Calculations on bismuth-site silicon in Na2Li2CaBi2 [R-3m, #166] (1-in-8 replacement) with hybrid DFT (HSE06) yield a calculated widest gap near the Fermi level of 0.893 eV and a calculated gap between filled and empty levels of 0.000 eV. With DFT (PBEsol), we obtain for palladium-site platinum in Cs2PdS2 [Cmc2_1, #36] (doped with 16.7% platinum) a calculated widest gap near the Fermi level of 0.990 eV and a calculated gap between filled and empty levels of 0.990 eV. With hybrid DFT (HSE06), we obtain for iodine-site chlorine (site 1 of 2) in KScTl2I6 [R3, #146] (1-in-18 replacement) a calculated widest gap near the Fermi level of 3.401 eV and a calculated gap between filled and empty levels of 3.401 eV. With hybrid DFT (HSE06), we obtain for oxygen-site arsenic (next to 1 V) in FeVO4 [Imma, #74] (1-in-16 replacement) a calculated widest gap near the Fermi level of 1.045 eV, a calculated gap between filled and empty levels of 1.045 eV, a net spin moment of the cell of 3 μB and a largest spin moment on one atom of 4.228 μB. In experiments on undoped FeVO4 (phase I, P-1), the band gap is 2.1 eV. Calculations on oxygen-site sulfur (site 1 of 3) in triclinic Sr2MgMoO6 (1-in-24 replacement) with hybrid DFT (HSE06) (remark: doubtful: the cell isn't fully relaxed) yield a calculated widest gap near the Fermi level of 3.030 eV and a calculated gap between filled and empty levels of 3.030 eV. As measured, undoped Sr2MgMoO6 (P-1) has an optical gap of 2.7 eV (at room temperature, from the onset of optical absorption). With CAM-B3LYP, we obtain for molybdenum-site tungsten in MoInF6 [R-3, #148] (1-in-4 replacement) a calculated widest gap near the Fermi level of 5.304 eV, a calculated gap between filled and empty levels of 5.304 eV, a net spin moment of the cell of 6 μB and a largest spin moment on one atom of 2.023 μB. With DFT (PBEsol), we obtain for a neutral K interstitial in CsKNa2Te2 [P4mm] (24-atom cell) a calculated widest gap near the Fermi level of 1.835 eV and a calculated gap between filled and empty levels of 0.000 eV. Calculations on the neutral nitrogen self-interstitial in Ba2ZnNAs [P2_1/m, #11] (supercell size: 30 atoms) with hybrid DFT (HSE06) yield a calculated widest gap near the Fermi level of 1.163 eV, a calculated gap between filled and empty levels of 1.163 eV, a net spin moment of the cell of 1 μB and a largest spin moment on one atom of 0.218 μB. Calculations on scandium-site sodium in thortveitite (Sc2Si2O7) (1-in-6 replacement) with RS-DDH yield a calculated widest gap near the Fermi level of 5.589 eV, a calculated gap between filled and empty levels of 1.283 eV, a net spin moment of the cell of 2 μB and a largest spin moment on one atom of 0.311 μB. With B3PW91, we obtain for Sb substituting for Bi (site 3 of 3) in Bi3InTe6 [Cm] (1 in 9) (remark: doubtful) a calculated widest gap near the Fermi level of 0.806 eV and a calculated gap between filled and empty levels of 0.806 eV. With BLYP, we obtain for Sr3GeO [Pnma] a calculated widest gap near the Fermi level of 0.409 eV and a calculated gap between filled and empty levels of 0.409 eV. Calculations on chlorine-site selenium in Cs2PuCl6 [P-3m1, #164] (1-in-18 replacement) with hybrid DFT (HSE06) (remark: doubtful) yield a calculated widest gap near the Fermi level of 1.700 eV, a calculated gap between filled and empty levels of 1.700 eV, a net spin moment of the cell of 11 μB and a largest spin moment on one atom of 4.285 μB. With DD-r2SCANH, we obtain for a neutral S-on-Se antisite (site 3 of 3) in CdZn5S3Se3 [Cm] (36-atom cell) a calculated widest gap near the Fermi level of 3.053 eV and a calculated gap between filled and empty levels of 3.053 eV. With HSE12, we obtain for Sr4As2Te [Fd-3m] a calculated widest gap near the Fermi level of 2.082 eV, a calculated gap between filled and empty levels of 2.082 eV, a shear modulus (Hill average) of 7.76 GPa, a Young's modulus (Hill average) of 21.41 GPa, an elastic constant C11 of 35.01 GPa and an elastic constant C12 of 26.87 GPa. With r2SCAN+D3(BJ), we obtain for selenium-site arsenic (site 2 of 3) in ordered InSe0.75S0.25 [P-6m2, #187] (1-in-18 replacement) a calculated widest gap near the Fermi level of 0.484 eV and a calculated gap between filled and empty levels of 0.000 eV. Calculations on bismuth-site antimony in Cs2AuBi [Cmcm, #63] (1-in-8 replacement) with hybrid DFT (HSE06) yield a calculated widest gap near the Fermi level of 1.383 eV and a calculated gap between filled and empty levels of 1.383 eV. With hybrid DFT (HSE06), we obtain for cadmium-site chromium in stannite-type Cu2CdSiTe4 (1-in-4 replacement) (remark: doubtful) a calculated widest gap near the Fermi level of 0.655 eV. With DFT (r2SCAN), we obtain for gallium-site tungsten in Ga2S2Te [I4_1md, #109] (1-in-16 replacement) (remark: doubtful) a calculated widest gap near the Fermi level of 0.752 eV. With CAM-B3LYP, we obtain for Tl substituting for In (site 1 of 2) in Cu2ZnIn2S5 [P1] (1 in 8) (remark: doubtful) a calculated widest gap near the Fermi level of 3.764 eV. With DD-RSH-CAM, we obtain for phosphorus-site nitrogen in Ga4Al2PAs5 [R3, #146] (1-in-4 replacement) a calculated widest gap near the Fermi level of 1.313 eV and a calculated gap between filled and empty levels of 1.313 eV. With DFT (r2SCAN), we obtain for Ba2V3O9 [P2_1, #4] a calculated widest gap near the Fermi level of 1.357 eV and a calculated gap between filled and empty levels of 0.802 eV. With HSEsol, we obtain for Li substituting for Na in NaBH3 [P-1] (1 in 12) a calculated widest gap near the Fermi level of 5.849 eV and a calculated gap between filled and empty levels of 5.849 eV. With HISS, we obtain for scandium-site titanium in MgScCrS4 [Imma, #74] (1-in-4 replacement) (remark: doubtful) a calculated widest gap near the Fermi level of 2.616 eV. With hybrid DFT (HSE06), we obtain for ordered W0.25Mo0.75S0.5Te1.5 [Pmm2, #25] a calculated widest gap near the Fermi level of 0.938 eV and a calculated gap between filled and empty levels of 0.938 eV.